GGA-PBE gives MnP-type chromium phosphide a volume per atom of 12 Å^3/atom. As measured, it has a volume of 12.47 Å³/atom (diffraction).
SevenNet-0+D3(BJ) (machine-learned potential) gives Mo₂S₂SeTe (Pm, No. 6) a G_VRH of 16.08 GPa, a Hill Young's modulus EH of 43.99 GPa and a VRH Poisson's ratio of 0.368.
PET-OMat-S (machine-learned potential) predicts that NiCoB₂ (Pmn2₁, No. 31) has a lowest Γ-point phonon frequency excluding acoustic modes (imaginary reported as negative) of 186.4 cm⁻¹.
GGA-PBEsol predicts that Inᵢ⁰ in Al₅In₃P₈ (Cm, No. 8) (32-atom supercell) has a calculated electronic gap between occupied and empty levels of 0.000 eV.
HSE gives a neutral Ge vacancy (site 4 of 4) in GeSi3 (P3m1) (48-atom cell) (remark: doubtful: the moment doesn't fit the electron count, so bands are partly filled on this k-mesh) a calculated electronic gap between occupied and empty levels of 0.000 eV, a M_tot per cell of 2.5 μB and a highest spin magnetic moment among all atomic sites of 0.181 μB.
HSE06@PBE predicts that Nᵢ⁰ in GeSi₂N₄ (P2₁/m, No. 11) (28-atom supercell) (remark: doubtful) has a calculated largest energy gap near the Fermi level of 2.817 eV.
EAM (force field) predicts that the (001) surface of Mo (Im-3m) (6.3 Å film) has a surface energy per unit area of 2.5 J m⁻². As measured, Mo (Im-3m) has a mean surface energy of 1.96 J/m² (solid-vapor, at the melting point).
r²SCAN predicts that Hf_{Zr} in α-zirconium (P6₃/mmc, No. 194) (4.17% Hf doping) has a lattice parameter a of 3.244 Å, a unit-cell edge length c of 5.142 Å, an avg. dopant–NN distance (12 neighbors) of 3.201 Å and a per-atom volume change ΔV/V0 of -0.316 %.
rev-vdW-DF2 predicts that the (001) surface of epsilon-FeSi (P213) (4.5 Å film) (remark: doubtful: the gap is so narrow that the bands may be crossed or inverted) has a calculated energy gap of 0.1 eV. When bulk FeSi (cubic, P213) is measured, the band gap is 0.06 eV (single crystal, electrical resistivity).
vdW-DF predicts that a neutral Li interstitial in anti-Ruddlesden-Popper Ca4Sb2O (I4/mmm) (35-atom cell, from the pure elements) has a defect formation enthalpy ΔHf of 0.9 eV.
GGA-PBEsol gives zircon-type yttrium orthovanadate a lattice parameter a of 7.111 Å and a unit-cell edge length c of 6.242 Å. Experimentally, it has a = 7.118, c = 6.289 Å (zircon type, single crystal).
GGA-PBE gives zincblende SiGe a calculated energy gap of 0.6 eV. Experiment gives Si0.5Ge0.5 (alloy, amorphous) an optical gap of 1.43 eV (film, hydrogenated a-Si,Ge:H, about 50 at.% Ge, magnetron sputtered, Tauc plot).